Simulation summary

DFT (r2SCAN) predicts that the potassium lithium arsenide KLi2As (Pmmn) has a total magnetic moment per atom of 0.0 μ_B/atom.
DFT (r2SCAN) gives the Th-Ni-Pt compound Th4Ni3Pt (Amm2) a mass density of 11.96 g/cm3, a ΔE vs. competing phases of 18 meV per atom, a cohesion energy of 6.03 eV atom⁻¹ and a D(EF) of 0.66 per eV per atom.
DFT (r2SCAN) predicts that Cs2SnO2F2 (I4/mmm) has a total magnetic moment per atom of 0.0 μ_B/atom.
r2SCAN+rVV10 gives the cesium strontium chloride Cs4SrCl6 (R-3c) a V/N of 37 A^3/atom.
DFT (PBE) gives the lithium magnesium hafnium oxide Li2MgHfO4 (I-4m2) a computed smallest direct gap of 3.82 eV.
PBE force theorem predicts that the hafnium manganese phosphide HfMnP (Pnma) (transition: Curie) has a θCW (magnetic force theorem) of 860 K, a magnon bandwidth from the magnetic force theorem of 318 meV and a force-theorem spin wave stiffness coefficient of 579 meV Å².
r2SCAN+rVV10 fit to orders gives Mn2NaAsTe (I41md) (transition: Néel) a mean-field Néel temperature T_N from energy mapping of 1363 K, a Weiss constant from a fit to ordered spin states of -2203 K, a spin-wave bandwidth from exchange constants fitted to magnetic orderings of 178 meV and a spin-wave velocity vsw from exchange constants fitted to different magnetic orders of 48.0 km/s.
hybrid DFT (HSE06) gives Tl4GeTe3 (Cc) a computed band gap of 0.7 eV.
a learned potential, which relaxed it where DFT didn't predicts that TiVN2 (R-3m) has a volume V from ML-potential-only geometry optimization of 9.03 A^3/atom, an E_form (relaxed and evaluated with an ML potential) of -1.433 eV atom⁻¹ and a ML-potential energy above competing phases at the potential's own optimised structure of 63 meV per atom.
DFT (r2SCAN) gives the tungsten molybdenum boride WMo3B2 (Fmm2) a V/N of 12 A^3/atom.
hybrid DFT (HSE06) gives 1T-Sc2CCl2 (P-3m1) a computed smallest direct gap of 2.01 eV.
r2SCAN+rVV10 gives the copper cadmium titanium telluride Cu2CdTiTe4 (P-42m) a total magnetic moment per atom of 0.0 μ_B/atom.
DFT (r2SCAN) predicts that the calcium rhenium boride CaReB4 (Cmmm) has a total magnetic moment per atom of 0.0 μ_B/atom.
hybrid DFT (HSE06) predicts that the rubidium magnesium hafnium sulfide Rb2MgHfS4 (C2) has a computed band gap of 4.1 eV.
In the lab, SeO2 (P42/mbc) shows a volume of 14.65 Å³/atom (173 K, diffraction). r2SCAN+rVV10 predicts that selenium dioxide (P1) has a V/N of 17 A^3/atom.
PBE+U gives the iron chromium oxide FeCr2O7 (C2) a V/N of 15 A^3/atom.
As measured, GeO2 (P3121) has a volume of 13.53 Å³/atom (diffraction). hybrid DFT (HSE06) gives α-quartz germania (P3121) a V/N of 14 A^3/atom.
r2SCAN+rVV10 predicts that the niobium cobalt gallium antimonide Nb2Co2GaSb (I-42d) has a formation enthalpy of -0.4 eV atom⁻¹.
evGW0 gives LiF·2H2O (Pna21) a computed band gap of 11.4 eV.
r2SCAN+U+rVV10 gives brandtite Ca2Mn(AsO4)2·2H2O a formation enthalpy of -2.0 eV atom⁻¹.
PBE+U predicts that MoFeO4F (C2/c) has a formation enthalpy of -2.0 eV atom⁻¹.
DFT (r2SCAN) predicts that the potassium silver fluoride KAgF2 (R-3m) has a mass density of 4.64 g/cm3 and a cohesion energy of 3.39 eV atom⁻¹.
DFT (PBE) predicts that Sm2RuAl3 (P63/mmc) (no spin) has a formation enthalpy of -0.6 eV atom⁻¹.
r2SCAN+D4 predicts that PtICl (C2/c) has a V/N of 29 A^3/atom.
DFT (r2SCAN) predicts that Cs4Na2Ir2O9 (Fmmm) has a mass density of 5.36 g/cm3, a cohesion energy of 3.84 eV atom⁻¹ and a D(EF) of 0.57 per eV per atom.
r2SCAN+D4 predicts that C2NCl5 (P21/m) has a ΔE vs. competing phases of 189 meV per atom.
hybrid DFT (HSE06) predicts that Bi2Ge2Te5 (P3m1) has a computed smallest direct gap of 0.63 eV.
Experimentally, MnO (cubic, Fm-3m) has a formation enthalpy of -385.1 kJ/mol (298 K). DFT (PBE) predicts that manganese(II) oxide (P42/mnm) has a formation enthalpy of -1.3 eV atom⁻¹.
DFT (r2SCAN) gives the rubidium osmium tantalum oxide Rb2OsTaO6 (Imma) a total magnetic moment per atom of 0.0 μ_B/atom.
DFT (r2SCAN) predicts that lithium aluminum disulfide (R-3m) has a V/N of 16 A^3/atom.
Experimentally, BaMg(CO3)2 (R-3c) has a formation enthalpy of -2351 kJ/mol, or -2.437 eV/atom (298.15 K, temperature dependence of the solubility product). DFT (r2SCAN) predicts that barium magnesium carbonate (R3m) has a formation enthalpy of -2.3 eV atom⁻¹.
In experiments on ErCrO3 (Pnma), the band gap is 3.28 eV (powder, UV-Vis diffuse reflectance). PBEsol+DMFT at 600 K, paramagnetic predicts that perovskite erbium chromite (remark: 4f moments left out; 4f levels left out) has a maximum root-mean-square z component of the instantaneous local moment in DMFT of 3.03 Bohr magnetons, a maximum persistent local magnetic moment along one axis in the paramagnetic state (DMFT) of 2.9 Bohr magnetons and a DMFT band gap in the paramagnetic phase of 2.5 eV.